* YScN$_{2}$ (P4/mmm): LDA volume 12 Å³ per atom
* TiBr$_{4}$ (C2/c), +1.2% (001) biaxial strain: r2SCAN+D3(BJ) volume 30 Å³ per atom [experimental value: unstrained TiBr4 (Pa-3): volume 35.67 Å³/atom (diffraction)]